Calculated properties

DFT-r2SCAN predicts that trigonal Mg3Zn2CdTe6 (space group No. 157) has a formation energy of -0.8 eV/atom.

r²SCAN+D4 predicts that monoclinic In4Se3S (space group No. 12) (remark: doubtful: it includes the strain energy of another functional's geometry) has a formation energy of -0.7 eV/atom.

RPBE gives rhombohedral Pb2SSe (space group No. 166) (remark: doubtful: it includes the strain energy of another functional's geometry) a formation energy of -0.5 eV/atom.

DFT-PBEsol gives Pd3Pt5Se8 (space group P1) a formation energy of -0.3 eV/atom.

DFT-PBE gives rhombohedral CoNiSi4 (space group No. 166) (remark: doubtful: it includes the strain energy of another functional's geometry) a formation energy of -0.4 eV/atom.

PET-MAD-S 1.6+D3(BJ) (machine-learned potential) predicts that SrSi2 (space group P4332) has a formation energy of -0.4 eV/atom. Measurements on SrSi2 (I41/amd) find a formation enthalpy of -120.9 kJ/mol (298 K, Knudsen effusion mass spectrometry and weight loss).

DFT-PBE gives FeAlF5 (space group Immm) (remark: doubtful: it includes the strain energy of another functional's geometry) a formation energy of -2.8 eV/atom.

SevenNet-l3i5 (machine-learned potential) predicts that a freestanding sheet of monoclinic WMoS3Se (space group No. 6) (1 layer) (remark: doubtful: it includes the strain energy of another functional's geometry) has a formation energy of -0.8 eV/atom.

PET-OMAD-S+D3(BJ) (machine-learned potential) predicts that monoclinic SnPtS3Se (space group No. 6) has a formation energy of -0.5 eV/atom.

AM05 gives orthorhombic CoB (space group No. 62) (remark: doubtful: it includes the strain energy of another functional's geometry) a formation energy of -0.5 eV/atom.

PBE+D3(BJ) gives In3Ga3Se4Te2 (space group Cm) a formation energy of -0.4 eV/atom.

revPBE gives monoclinic Cd4P6ICl (space group No. 5) (remark: doubtful: it includes the strain energy of another functional's geometry) a formation energy of -0.3 eV/atom.

SCAN predicts that monoclinic SnGeSi6O16 (space group No. 5) (remark: doubtful: it includes the strain energy of another functional's geometry) has a formation energy of -2.7 eV/atom.

r²SCAN+rVV10 predicts that zircon-type ScPO4 (space group No. 141) (remark: doubtful: it includes the strain energy of another functional's geometry) has a formation energy of -3.3 eV/atom.

DFT-PBEsol predicts that GeSiO4 (space group Cmmm) (remark: doubtful: it includes the strain energy of another functional's geometry) has a formation energy of -2.3 eV/atom.

DFT-PBE gives monoclinic Sc2GaAlN4 (space group No. 8) a formation energy of -1.2 eV/atom.

rSCAN predicts that hexagonal HfZrN2 (space group No. 187) (remark: doubtful: it includes the strain energy of another functional's geometry) has a formation energy of -2.0 eV/atom.

DFT-PBEsol predicts that NbWTi2O8 (space group Cm) (remark: doubtful: the cell isn't fully relaxed) has a formation energy of -2.7 eV/atom.

DFT-PBE predicts that monoclinic CaMgO4 (space group No. 14) (remark: doubtful: it includes the strain energy of another functional's geometry) has a formation energy of -1.8 eV/atom.

DFT-PBEsol gives orthorhombic Hf2TaGe4Si2 (space group No. 21) a formation energy of -0.5 eV/atom.

LAK gives CaCd2P2 (space group P-3m1) (remark: doubtful: it includes the strain energy of another functional's geometry) a formation energy of -0.7 eV/atom.

DFT-PBE gives InAl2GaO6 (space group R3) a formation energy of -2.3 eV/atom.

DFT-PBE gives monoclinic BaZrAl4Si4 (space group No. 10) a formation energy of -0.2 eV/atom.

r²SCAN+D4 gives NaH3SeO5 (space group Cc) a formation energy of -1.1 eV/atom.

MACE-MPA-0 (machine-learned potential) gives monoclinic Li4B2O5 (space group No. 15) a formation energy of -2.4 eV/atom.

optB88-vdW gives a sheet of Bi3SbSeTe5 (space group Cm) (1 layer) (remark: doubtful: it includes the strain energy of another functional's geometry) a formation energy of -0.1 eV/atom.

DFT-PBEsol predicts that hexagonal ThCoPb (space group No. 189) has a formation energy of -0.3 eV/atom.

revTPSS gives Cd2SeS (space group Pmn21) (remark: doubtful: it includes the strain energy of another functional's geometry) a formation energy of -0.6 eV/atom.

DFT-PBE gives orthorhombic Pd4ZnAl (space group No. 31) (remark: doubtful: it includes the strain energy of another functional's geometry) a formation energy of -0.6 eV/atom.

PET-OMat-S (machine-learned potential) predicts that orthorhombic Mn2GaAl (space group No. 47) has a formation energy of -0.2 eV/atom.

DFT-PBE predicts that orthorhombic BaFe2S3 (space group No. 63) (remark: doubtful) has a formation energy of -1.0 eV/atom.

PET-MAD-S 1.6 (machine-learned potential) predicts that a freestanding sheet of In2Ga2TeSe3 has a formation energy of -0.6 eV/atom.